Q: What does DFT (PBE) give for Pt3IrSi4 in Pm (+1.5% biaxial strain in the (001) plane)?
A: The distance from platinum to the furthest atom in its first coordination sphere is 2.959 Å and the out-of-plane strain ε⊥ for the (001) orientation is -1.303 %.

Task: estimate the DFT (PBE) result for AuAg2In3 in Amm2, No. 38 (+2% [100] uniaxial strain, lateral dimensions fixed).
Answer: electronic density of states near the Fermi level (within about 0.2 eV) 0.286 states/eV per atom

Q: What does DFT (PBEsol) give for NbZrCN in P4/mmm, No. 123 (4 GPa)?
A: The calculated E_gap is 0.00 eV.

Task: estimate the DFT (LDA) result for CsCl-type CuZr ((111)-plane biaxial strain: +3%) (remark: doubtful).
Answer: mean in-plane normal stress in the tension-positive convention 5.787 GPa

Task: estimate the DFT (LDA) result for KLiS2 in P3m1, No. 156.
Answer: directional harmonic mean hole mass ⟨1/mh*⟩⁻¹ 0.866 m0

Q: What does DFT (PBE) give for AgCdVO4 in Pnma, No. 62 (-3.6% [001] uniaxial strain, lateral dimensions fixed)?
A: The average electron effective mass is 0.94 m0.

Q: What does MACE-MPA-0 (machine-learned potential) give for AuCu5I6 in P3m1, No. 156 ((11-20)-plane biaxial strain: +1%)?
A: The atomic volume is 29.4 Å3/atom.

Q: What does optB88-vdW give for AuGaTe2 in P3m1, No. 156 ((0001)-plane biaxial strain: -1%)?
A: The electronic density of states near the Fermi level (within about 0.2 eV) is 0.380 states/eV per atom, the E_strain is 1.872 meV atom⁻¹ and the mean in-plane normal stress in the tension-positive convention is -0.802 GPa.

Q: What does DFT (PBEsol) give for HgBaBi in P-6m2?
A: The electronic density of states near the Fermi level (within about 0.2 eV) is 0.893 states/eV per atom and the average vF is 3.657 10⁵ m/s.

Q: What does PET-OMAD-S (machine-learned potential) give for Sb4Te3Se3 in Cm, No. 8 ((001)-plane biaxial strain: -0.75%)?
A: The E_strain is 0.393 meV atom⁻¹ and the mean in-plane normal stress in the tension-positive convention is -0.301 GPa.

Q: What does DFT (PBEsol) give for hcp Zn in P63/mmc (at 15 GPa)?
A: The atomic volume is 12.4 Å3/atom.
When Zn (P63/mmc) at ambient pressure is measured, the volume is 15.21 Å³/atom (diffraction).

Task: estimate the DFT (PBE) result for Al2AsP in R3m, No. 160.
Answer: lowest ω_opt(Γ) (< 0 if imaginary) 90.36 cm⁻¹

Q: What does hybrid DFT (HSE06) give for hafnium titanate in P2_12_12, No. 18 (under +4.5% shear between [100] and [010])?
A: The calculated lowest direct bandgap is 4.286 eV.

Q: What does DFT (PBEsol) give for Pb2SiGe3 in Cm (+3.6% uniaxial strain along [001])?
A: The distance from germanium to the furthest atom in its first coordination sphere is 2.744 Å and the average strain perpendicular to the loading direction is -1.124 %.

Task: estimate the PET-OMat-S (machine-learned potential) result for Fe6Co in C2/m, No. 12 ((001)-plane biaxial strain: -0.8%).
Answer: atomic volume 11.3 Å3/atom

Q: What does DFT (PBE) give for aluminum antimonide in Cmcm, No. 63 (ε_[010] = -3%, uniaxial)?
A: The atomic volume is 24.2 Å3/atom.
Experiment gives unstrained AlSb (F-43m) a volume of 28.86 Å³/atom (diffraction).

Task: estimate the DFT (r2SCAN) result for a two-dimensional structure of TiSn2SSe5 (remark: doubtful).
Answer: electron affinity (EA) 5.80 eV

Q: What does WC give for cubic zinc sulphide ((110)-plane biaxial strain: +1.5%)?
A: The calculated lowest direct bandgap is 1.869 eV.
As measured, unstrained ZnS (sphalerite, F-43m) has a band gap of 3.6 eV (at Γ).

Task: estimate the MACE-MPA-0 (machine-learned potential) result for V3NbC4 in P4/mmm, No. 123 (remark: without LO-TO splitting).
Answer: top zone-centre optical mode 657 cm⁻¹

Q: What does DFT (PBEsol) give for AgHgAsS3 in Cc, No. 9 ((001)-plane biaxial strain: -3%)?
A: The E_strain is 9.853 meV atom⁻¹ and the mean in-plane normal stress in the tension-positive convention is -2.355 GPa.

Task: estimate the HSE06@PBE result for Si2GeO6 in C222, No. 21 (+2.4% biaxial strain in (100), no Poisson relaxation).
Answer: calculated E_gap 5.97 eV

Task: estimate the DFT (PBE) result for CrFeZnAl in P4mm.
Answer: formation energy per atom 0.04 eV atom⁻¹

Q: What does mBJ give for SnGe4Si7 in Cm (+2.25% uniaxial strain along [010])?
A: The directional harmonic mean hole mass ⟨1/mh*⟩⁻¹ is 0.210 m0.

Task: estimate the PBE+U result for CaCr2F10 in C2.
Answer: formation energy per atom -3.04 eV atom⁻¹